Computed values

Ir-Co-Ni-Al compound IrCoNiAl [F-43m, No. 216] by WC => D(E) averaged from about 0.2 eV below to about 0.2 eV above EF 0.774 states/eV per atom, ⟨vF⟩ 2.532 10⁵ m/s, degree of spin polarisation around EF -59.36 %, largest on-site spin moment 1.309 Bohr magnetons
ZrSn3Se8 [R-3m] by DFT (PBEsol) => atomic volume 26 A^3/atom
CSi3 [P-4m2], +1.5% shear strain between [100] and [001] by PET-MAD-S 1.6 (machine-learned potential) => strain energy 1.218 meV per atom, shear stress 1.736 GPa
Mo2N [P63/mmc] by rVV10 (remark: doubtful: it includes the strain energy of another functional's geometry) => heat of formation -0.3 eV atom⁻¹ [lab value: Mo2N (phase not stated): formation enthalpy = -19.5 kcal/mol (298.15 K, combustion calorimetry)]
Pt-Li-Pd compound Pt3LiPd [P21/m, No. 11] by PET-OMat-S (machine-learned potential) => G_VRH 66.96 GPa, Young's modulus E in the Hill approximation 177.8 GPa, highest Γ-point phonon frequency of the simulation cell 371.9 cm-1, total energy with respect to the P2/m-ordered phase 14.93 meV per atom
LaY3O6 (lanthanum yttrium oxide) [P3m1, No. 156] by DFT (PBEsol) => computed Eg^dir 4.245 eV
TaNbP2 [P3m1] by r2SCAN meta-GGA => D(E) averaged from about 0.4 eV below to about 0.4 eV above EF 0.454 states/eV per atom
defect chalcopyrite Ga2CdTe4, (100) in-plane biaxial strain of -1% by PET-OMAD-S+D3(BJ) (machine-learned potential) => atomic volume 29 A^3/atom [lab value: unstrained Ga2CdTe4 (I-4): volume = 31.32 Å³/atom (diffraction)]
Hf2TaSe6, sheet, +0.8% biaxial strain in its plane by DFT (PBE) => WF 4.9 eV
Ca-Mg-Nb compound CaMg14Nb [P-6m2, No. 187], (0001) in-plane biaxial strain of -1.6% by WC => D(E) averaged from about 0.4 eV below to about 0.4 eV above EF 0.608 states/eV per atom
hexagonal Li3P [P63/mmc, No. 194], (0001) in-plane biaxial strain of +3% by revPBE+D3(BJ) (remark: without LO-TO splitting) => highest Γ-point phonon frequency 563 cm-1
MgB2SnO6 [R-3] by DFT (PBEsol) => atomic volume 10 A^3/atom [lab value: volume = 9.55 Å³/atom (diffraction)]
PtWSe4 (platinum tungsten selenide) [P2/m, No. 10] by optB88-vdW => D(E) averaged from about 0.2 eV below to about 0.2 eV above EF 0.557 states/eV per atom
Nb2TiCrN4 (niobium titanium chromium nitride) [P2/m, No. 10] by PET-OMat-S (machine-learned potential) => G_VRH 99.16 GPa, Young's modulus E in the Hill approximation 263.8 GPa, highest Γ-point phonon frequency of the simulation cell 578.0 cm-1, ν (Hill average) 0.330, longitudinal wave speed cL in a polycrystal 7.465 km/s, polycrystalline transverse sound velocity 3.758 km/s
B3 MgTe by r2SCAN meta-GGA => G_VRH 13.65 GPa, Young's modulus E in the Hill approximation 36.53 GPa, second-order elastic constant C11 48.38 GPa, second-order elastic constant C12 32.02 GPa, second-order elastic constant C44 19.25 GPa
Na-Eu-Tl compound NaEuTl2 [P4/mmm, No. 123] by DFT (PBE) => atomic volume 30 A^3/atom